Calculated properties

At the PBEsol level, trigonal Al3 As2 Sb1 (P3m1, No. 156) (under biaxial strain of +1% in the (101̄0) plane) (remark: without LO-TO splitting) shows a maximum zone-center phonon frequency (no LO-TO splitting) of 360 cm⁻¹. According to AM05, wurtzite GaAs (P63mc) (+1.2% uniaxial strain along [0001]) (remark: without LO-TO splitting) has a maximum zone-center phonon frequency (no LO-TO splitting) of 266 cm⁻¹. Experimentally, GaAs (P63mc) has a highest zone-centre phonon of 267 cm⁻¹ (nanostructure, Raman scattering at room temperature). At the r²SCAN level, a sheet of AlCl3 (+2% biaxial strain in its plane) (remark: without LO-TO splitting) shows a maximum zone-center phonon frequency (no LO-TO splitting) of 480 cm⁻¹. At the MACE-MPA-0 (machine-learned potential) level, orthorhombic N2 Ta1 Ti1 (Amm2, No. 38) (remark: without LO-TO splitting) shows a maximum zone-center phonon frequency (no LO-TO splitting) of 554 cm⁻¹. At the PET-OMat-S (machine-learned potential) level, rhombohedral Mn2 Nb3 V3 (R3m, No. 160) (remark: without LO-TO splitting) shows a maximum zone-center phonon frequency (no LO-TO splitting) of 274 cm⁻¹. At the PBE level, rhombohedral ordered Ge₀.₂₅Si₀.₇₅ (R3m, No. 160) (under biaxial strain of +3% in the (0001) plane) (remark: without LO-TO splitting) shows a maximum zone-center phonon frequency (no LO-TO splitting) of 464 cm⁻¹. Experiment gives Ge0.25Si0.75 (diamond-type random alloy, Fd-3m) a highest zone-centre phonon of 502 cm⁻¹ (film, 300 K, Raman scattering). At the PET-MAD-S 1.6 (machine-learned potential) level, NbCrN (P4/nmm) (-0.5% biaxial strain in the (001) plane) (remark: without LO-TO splitting) shows a maximum zone-center phonon frequency (no LO-TO splitting) of 626 cm⁻¹. At the MACE-MPA-0 (machine-learned potential) level, monoclinic Cu2 Ga1 In1 O4 (C2/m, No. 12) (remark: without LO-TO splitting) shows a maximum zone-center phonon frequency (no LO-TO splitting) of 611 cm⁻¹. At the PBEsol level, CsKF2 (P4/mmm) (on the lattice of CsRbF2) (remark: without LO-TO splitting) shows a maximum zone-center phonon frequency (no LO-TO splitting) of 183 cm⁻¹. According to PET-OMat-S (machine-learned potential), monoclinic Al3 N8 Sc2 Y3 (Cm, No. 8) (remark: without LO-TO splitting) has a maximum zone-center phonon frequency (no LO-TO splitting) of 724 cm⁻¹. According to r²SCAN, cubic In2 O1 (Pn3̄m, No. 224) (remark: without LO-TO splitting) has a maximum zone-center phonon frequency (no LO-TO splitting) of 324 cm⁻¹. At the r²SCAN level, trigonal BaSi₂ (P3̄m1, No. 164) (under biaxial strain of -4.5% in the (0001) plane) (remark: without LO-TO splitting) shows a maximum zone-center phonon frequency (no LO-TO splitting) of 474 cm⁻¹. Experimentally, BaSi2 (orthorhombic, Pnma) has a highest zone-centre phonon of 486 cm⁻¹ (film, Raman microscopy). According to PET-OMAD-S (machine-learned potential), tetragonal Bi1 K1 Mg1 (P4/nmm, No. 129) (sheared by +1.5% between the [100] and [001] axes) (remark: without LO-TO splitting) has a maximum zone-center phonon frequency (no LO-TO splitting) of 240 cm⁻¹. At the PET-OMat-S (machine-learned potential) level, sphalerite (ZnS) (under biaxial strain of -2.4% in the (001) plane) (remark: without LO-TO splitting) shows a maximum zone-center phonon frequency (no LO-TO splitting) of 274 cm⁻¹. In the lab, unstrained ZnS (F-43m) shows a highest zone-centre phonon of 277 cm⁻¹ (Raman scattering at room temperature). At the PET-OMat-S (machine-learned potential) level, CaMg2Bi2 (P-3m1) (+0.5% uniaxial strain along [1-100]) (remark: without LO-TO splitting) shows a maximum zone-center phonon frequency (no LO-TO splitting) of 223 cm⁻¹. According to PBEsol, monoclinic O6 Sc1 Sr2 Ta1 (C2/c, No. 15) (under biaxial strain of +1.5% in the (001) plane) (remark: without LO-TO splitting) has a maximum zone-center phonon frequency (no LO-TO splitting) of 810 cm⁻¹. According to SevenNet-0 (machine-learned potential), MgCdZnO3 (P3m1) (remark: without LO-TO splitting) has a maximum zone-center phonon frequency (no LO-TO splitting) of 568 cm⁻¹. According to PET-OMat-S (machine-learned potential), cubic ordered Cd₀.₅Zn₀.₅ (Fd3̄m, No. 227) (remark: without LO-TO splitting) has a maximum zone-center phonon frequency (no LO-TO splitting) of 110 cm⁻¹. At the MACE-MPA-0 (machine-learned potential) level, orthorhombic ordered AlSe₀.₅S₀.₅ (Pmn2₁, No. 31) (remark: doubtful: it relaxed to a cell whose proportions differ from the given one's by over 8%; without LO-TO splitting) shows a maximum zone-center phonon frequency (no LO-TO splitting) of 386 cm⁻¹. At the PET-OMat-S (machine-learned potential) level, Co4HfZrSi4 (C2/m) (remark: without LO-TO splitting) shows a maximum zone-center phonon frequency (no LO-TO splitting) of 498 cm⁻¹. According to PBE, cubic AlP (remark: without LO-TO splitting) has a maximum zone-center phonon frequency (no LO-TO splitting) of 427 cm⁻¹. Experimentally, it has a zone-centre TO phonon of 54.6 meV (300 K). At the PBEsol level, tetragonal TiH₂ (under biaxial strain of +0.8% in the (001) plane) (remark: without LO-TO splitting) shows a maximum zone-center phonon frequency (no LO-TO splitting) of 1376 cm⁻¹. At the LDA level, alpha-MoSi₂ (remark: without LO-TO splitting) shows a maximum zone-center phonon frequency (no LO-TO splitting) of 445 cm⁻¹. When it is measured, the highest zone-centre phonon is 440 cm⁻¹ (Raman scattering). At the MACE-MPA-0 (machine-learned potential) level, rhombohedral ordered AlP₀.₆As₀.₄ (R3m, No. 160) (uniaxially strained by +1% along [0001]) (remark: without LO-TO splitting) shows a maximum zone-center phonon frequency (no LO-TO splitting) of 430 cm⁻¹.